Calculated properties

compound; symmetry; measured; theory; K0 [GPa]
SnTi₂CaO₆; Amm2; -; r²SCAN; 95
TlLa₃; Pm-3m; -; r²SCAN; 36
PtGd₃; Pnma; -; r²SCAN; 53
ScRuZn2; I4/mmm; -; r²SCAN; 137
Lu7Y8CuO16(O2)8; P1; -; r²SCAN; 149
Sc₅Te₂; C2/m; -; r2SCAN+rVV10; 69
BeGeAsP; Cc; -; r2SCAN+rVV10; 86
BaNiGe; Pnma; -; r²SCAN; 46
GaBaN; Cmcm; -; r2SCAN+rVV10; 58
TiVP; Pnma; -; r²SCAN; 197
AcNaS₂; I4₁/amd; -; r2SCAN+rVV10; 44
Bi₂TeS₂; R3m; -; r²SCAN; 25
In₂PdSr; Cmcm; -; r2SCAN+rVV10; 56
Sr2Ga; Pnma; -; r2SCAN+rVV10; 20
SrPdSn3; I4mm; -; r²SCAN; 64
FeCo₂Si; Fm-3m; -; r²SCAN; 227
ordered Hf₀.₅Zr₀.₅Zn; Fm-3m; -; r²SCAN; 120
V₄Si₄O₁₃; P-1; -; r2SCAN+U; 126
Ta₄SrNa₃O₁₂; Amm2; -; r²SCAN; 147
Hf₅Te; C2/m; -; r²SCAN; 108
Tl₄Sc₅; P6₃/mcm; -; r2SCAN+rVV10; 74
Y₆Sb₅Se; C2/m; -; r²SCAN; 66
stannite HgCu₂GeTe₄; I-42m; -; r²SCAN; 51
MoHf₁₅O₃₂; Cm; -; r²SCAN; 242
Cd₁₁Ba; I4₁/amd; -; r²SCAN; 53
WSeS; P-3m1; -; r2SCAN+D4; 54
Sc₄N; C2/c; -; r2SCAN+rVV10; 78
Ti₃Hf₂Ge₃; P6₃/mcm; -; r²SCAN; 131
ordered Hf₀.₅Zr₀.₅W₂; F-43m; -; r²SCAN; 227
3C-IrSrO₃; -; bulk modulus = 187.1 GPa; r²SCAN; 190
ZrSnB₂O₆; R-3; -; r2SCAN+rVV10; 118
Pt₃W₅; Cmmm; -; r²SCAN; 319